formula, space group, case, method, remark, calculated electronic band gap [eV], observed
ordered Ga0.75Al0.25N, "Pm, monoclinic", at 5 gigapascals, PBEsol, -, 2.6, "Ga0.75Al0.25N (alloy, P63mc): band gap = 3.95 eV (film, 106 nm, 300 K, spectroscopic ellipsometry)"
SiGe, P3m1, +1.5% shear strain between [1-100] and [0001], HSE06@PBE, "doubtful: the k-points may have missed a band edge, or a crossing of bands", 0.8, "Si0.5Ge0.5 (alloy, amorphous): optical gap = 1.45 eV (film, hydrogenated a-Si,Ge:H, about 50 at.% Ge, glow discharge, Tauc plot)"
chromium ditelluride, -, "freestanding sheet, uniaxially strained by +1.6% along a shortest lattice vector", r2SCAN, -, 0.0, -
Cu1 Ga2 Li1 S4, "Ama2, orthorhombic", -, MS2, -, 0.9, -
Ba1 Ca1 O6 Ti2, "P4mm, tetragonal", -, HSE06, -, 3.5, -
Mo1 S2 Se2 Ta1, "P-6m2, hexagonal", (0001)-plane biaxial strain: +2.4%, rev-vdW-DF2, -, 0.0, -
Ge1 O8 Si2 Ti1, "P-1, triclinic", at 16 gigapascals, PBE0, -, 4.4, -
LiBO2, P21/c, -1.5% uniaxial strain along [001], PBEsol, -, 5.6, unstrained LiBO2 (P21/c): optical gap = 7.56 eV (vacuum-UV transmission cutoff)
ordered In0.5Al0.5As, "P-3m1, trigonal", -, optB88-vdW, -, 0.0, -
Ag2 Br1 Cl3 Na2, "Pmm2, orthorhombic", (001)-plane biaxial strain: +1.6%, PBEsol+D3(BJ), -, 2.0, -
Co1 Pd1 Si2, "P4/mmm, tetragonal", -, r2SCAN, -, 0.0, -
Nb1 W1, "Imma, orthorhombic", -, r2SCAN, -, 0.0, -
La2MnAlO6, P4/mmm, at 4 GPa, r2SCAN, -, 0.0, -
Sr2ZrSnO6, P4/mmm, -, optB88-vdW, -, 2.8, -
C1 N1 Nb1 V1, "P-6m2, hexagonal", -, WC, -, 0.0, -
CsGeI2Br, P4/mmm, -, HSE06@PBE, -, 1.1, -
cubic cesium antimonide, "Fm-3m, cubic", at 1.5 gigapascals, PBE0, -, 2.0, "Cs3Sb (DO3, Fm-3m) at ambient pressure: band gap = 1.6 eV"
Mg1 O6 Sn2 Zn1, "R3, rhombohedral", (0001)-plane biaxial strain: +1%, PBEsol, -, 1.9, -
Al2 Ga1 In1 P4, "P3m1, trigonal", -, GW (G0W0@PBE), -, 1.9, -
Au2 S4 Sn1 Zn1, "I-42m, tetragonal", -, HSE06, -, 0.3, -
CO2, P6222, -, LDA, -, 6.0, -
SnGeO2, Cmc21, -, optB88-vdW, -, 1.5, -
ordered SnS1.5Se0.5, "Pm, monoclinic", (100)-plane biaxial strain: +3%, PBE+D3, -, 0.6, -
Ag1 In2 Li1 Se4, "I-4, tetragonal", -, PBE, -, 0.8, -
Al2 La1 O6 Y1, "I-42m, tetragonal", under uniaxial strain of -1.2% in the [100] direction, HSE06@PBE, -, 5.4, -
SnSi6, R3m, -, GFN1-xTB (tight binding), doubtful: so small a gap may close between the k-points, 0.0, -
C2 Hf1 N5 Ti6, "R3m, rhombohedral", (0001)-plane biaxial strain: -3.6%, PBEsol, -, 0.0, -
Al5 As6 In1, "P3m1, trigonal", -, HSE06@PBE, -, 1.8, -
GeSiN2O, P21, -1.5% biaxial strain in the (100) plane, HSE06@PBE, -, 5.3, -
Ge2 Se3 Sn1, "P-3m1, trigonal", -, HSE06@PBE, "doubtful: the step to a band edge, which was taken from another method's bands, may not hold here", 0.0, -
Mg2 Na4 S3 Se1, "Fmm2, orthorhombic", -, PBEsol, -, 2.6, -
zinc oxide, -, (0001)-plane biaxial strain: -2.4%, PBEsol, -, 0.7, "unstrained ZnO (adamantine, P63mc): band gap = 3.3 eV (300 K)"